DFT (LDA) run on MgBa3O4 (Pm-3m) (remark: doubtful: it includes the strain energy of another functional's geometry) finished: E_mix (ref. MgO and BaO, both Fm-3m) = 378.6 meV/atom
r2SCAN+D3(BJ)-ATM run on CaO2 (Pna21), -2% biaxial strain in the (001) plane (remark: without LO-TO splitting) finished: highest phonon wavenumber at q = 0 (without LO–TO splitting) = 896 cm⁻¹
DFT-PBEsol run on AlMn2ScMg (I-4m2) (remark: doubtful) finished: average distance from each atom to its closest neighbor = 2.377 Å
DFT (LDA) run on Hf2SiO (P6_3/mmc) finished: V/N = 14 Å^3/atom
DFT-HSE06 run on GaZnBa (Imm2) finished: V/N = 27 Å^3/atom
PET-MAD-S 1.6 (machine-learned potential) run on ordered Cd0.5Hg0.25Zn0.25Te (P-4m2) finished: formation energy per atom = -0.5 eV atom⁻¹
rVV10 run on Sn2ZrSe6 (C2/m) finished: B0 = 35 GPa
PET-OMat-S (machine-learned potential) run on CuAl2 (C2/m) finished: formation energy per atom = -0.1 eV atom⁻¹ [expt.: CuAl2 (θ, I4/mcm): formation enthalpy -40.2 kJ/mol]
PBEsol+D3(BJ) run on SnLi2MgSe4 (I-4) finished: mh* (harmonic average over directions) = 0.504 m_0
DFT-HSE06 run on Cd6ZnS7 (R3m) finished: theoretical minimum direct band gap = 2.174 eV
DFT-r2SCAN run on ZrTi5 (P-62m) finished: volumetric mass density = 4.986 g/cm³, average distance from each atom to its closest neighbor = 2.910 Å, length of lattice vector a = 5.193 Å, lattice constant c = 4.713 Å, mean bond length between the Zr site and its 12 nearest neighbours = 2.992 Å
HISS run on Fe3NiB2 (Fmm2) finished: DOS within ~0.2 eV of EF = 0.262 states/eV per atom, spin polarization around the Fermi energy = -9.93 %, largest single-site spin moment (m_max) = 3.186 Bohr magnetons
MS0 run on CdCN2 (C2/m) finished: V/N = 13 Å^3/atom [expt.: CdCN2 (R-3m): volume 13.10 Å³/atom (diffraction)]
DFT-PBEsol run on Au4SnSiBi4 (Pm), +1.5% biaxial strain in the (001) plane, other dimensions held (remark: without LO-TO splitting) finished: highest phonon wavenumber at q = 0 (without LO–TO splitting) = 303 cm⁻¹
r2SCAN+D3(BJ) run on Bi2Au2O2SSe (P4mm) finished: mh* (harmonic average over directions) = 0.351 m_0
DFT-r2SCAN run on In2CN2O2 (P6_3/mmc) finished: formation energy per atom = -0.8 eV atom⁻¹
AFQMC run on In2TeS (P1) finished: crystal binding energy relative to isolated atoms = 3.142 eV atom⁻¹
PET-OMat-S (machine-learned potential) run on In2Al2V2Hf (Imm2) finished: B0 = 111 GPa
MACE-MPA-0 (machine-learned potential) run on Sn2BiNaO6 (Imm2) finished: min. optical phonon freq. at Γ (imag. as negative) = -72.25 cm⁻¹
DFT-r2SCAN run on AuNi3Fe2 (P4/mmm), lattice fixed to that of Fe2Ni3Cu finished: net magnetic moment μ = 1.3 μB/atom
DFT-HSE06 run on GaHg2AgS4 (I-42m), under biaxial strain of +1% in the (001) plane finished: V/N = 24 Å^3/atom
SevenNet-l3i5 (machine-learned potential) run on BiK3F6 (R3) finished: elastic modulus C44 = 13.02 GPa, frequency of the highest optical mode at Γ in the computed cell = 419.0 cm⁻¹, Hill-averaged Poisson ratio = 0.310, longitudinal wave velocity of the polycrystalline aggregate = 3.501 km/s, aggregate shear-wave velocity VS = 1.838 km/s, Debye temperature derived from elastic moduli = 222.2 K
DFT-HSE06 run on ordered Sn0.875Si0.125 (R3m) finished: theoretical VBM–CBM gap = 0.0 eV
DFT-HSE06 run on ZrHf2N2 (C2/m) finished: theoretical VBM–CBM gap = 0.0 eV